Computed values

We ran PBE+D3 on In3AlN4 [Pm] and found that its calculated minimum direct energy gap is 0.501 eV.
When Ga3V3N8 [P-6, #174] ([11-20] axis strained uniaxially by -0.8%) is calculated with DFT-r2SCAN, the calculated minimum direct energy gap is 0.757 eV.
When SrPbZrTiO6 [Pmm2, #25] ([001] axis strained uniaxially by -3%) is calculated with DFT (LDA), the calculated minimum direct energy gap is 2.679 eV.
When ordered Hf0.5Ti0.5SiC2 [P3m1, #156] (biaxial ε∥ = +1.5%, (0001) plane) is calculated with GW (G0W0@PBE), the calculated minimum direct energy gap is 1.603 eV.
When a sheet of W2SSe3 is calculated with DFT-HSE06, the calculated minimum direct energy gap is 2.036 eV.
When SrSc2SnO6 [R32, #155] is calculated with AM05, the calculated minimum direct energy gap is 1.446 eV.
When ordered In0.25Ga0.5Al0.25As [Cm, #8] is calculated with HSE06@PBE, the calculated minimum direct energy gap is 1.108 eV.
We ran DFT-PBEsol on ordered Zn0.5Cd0.5Ga0.5In1.5O4 [R3m, #160] and found that its calculated minimum direct energy gap is 1.204 eV.
When sylvite (KCl) (at p = 4 GPa) is calculated with DFT-HSE06, the calculated minimum direct energy gap is 7.034 eV. Experimentally, KCl (NaCl structure, Fm-3m) at ambient pressure has a band gap of 8.5 eV (approximate value).
When ordered In0.375Ga0.625Te0.375Se0.625 [P3m1, #156] is calculated with PBE+D3(BJ) (remark: doubtful: the gap is so narrow that the bands may be crossed or inverted), the calculated minimum direct energy gap is 0.022 eV.
When CaTiO3 [Amm2, #38] is calculated with PBE+U, the calculated minimum direct energy gap is 2.909 eV. Measurements on CaTiO3 (orthorhombic perovskite, Pnma) find a smallest direct gap of 3.5 eV (Gamma-Gamma, approximate).
When ordered WS1.25Se0.75 [P1, #1] is calculated with HSE06@PBE, the calculated minimum direct energy gap is 1.604 eV.
When LiC [Immm] is calculated with GW (G0W0@PBE), the calculated minimum direct energy gap is 5.680 eV.
When ordered Cd0.5Hg0.5S0.5Te0.5 [P2, #3] (biaxial ε∥ = +3%, (100) plane) is calculated with DFT-r2SCAN, the calculated minimum direct energy gap is 0.696 eV.
We ran HSE06@PBE on MgCd5Se3Te3 [P3m1, #156] ([0001] axis strained uniaxially by -1%) and found that its calculated minimum direct energy gap is 1.085 eV.
We ran PBE0 on zincblende CdTe [F-43m, #216] and found that its calculated minimum direct energy gap is 1.945 eV. Measurements on CdTe (F-43m) find a band gap of 1.45 eV (298 K).
When trigonal LiNbO3 (initial symmetry: Cc (No. 9)) is calculated with HSE06@PBE, the calculated minimum direct energy gap is 5.516 eV. Measurements on it find a smallest direct gap of 4.12 eV (optical absorption).
When PbFCl-type BiOBr is calculated with DFT (LDA), the calculated minimum direct energy gap is 2.217 eV. Experiment gives it a smallest direct gap of 3.0 eV (293 K, optical absorption).
We ran HSE06@PBE on Rb2CaHfSe4 [C2/m] (+3.6% uniaxial strain along [100], other dimensions held) and found that its calculated minimum direct energy gap is 1.982 eV.
We ran PBEsol0 on ordered In0.8Al0.2N [R3m, #160] and found that its calculated minimum direct energy gap is 1.507 eV.
When a sheet of ordered AlTe0.5Se0.25S0.25 is calculated with PBE0@PBE, the calculated minimum direct energy gap is 2.580 eV.
When LiLaSb2O7 [I-4m2] (-1.5% biaxial strain in the (001) plane) is calculated with vdW-DF-cx, the calculated minimum direct energy gap is 0.281 eV.
When dolomite-type CaB2SnO6 (at p = 12 GPa) is calculated with DFT-PBEsol, the calculated minimum direct energy gap is 4.820 eV.
We ran HSE06@PBE on InGaAlAs3 [Imm2, #44] and found that its calculated minimum direct energy gap is 0.954 eV.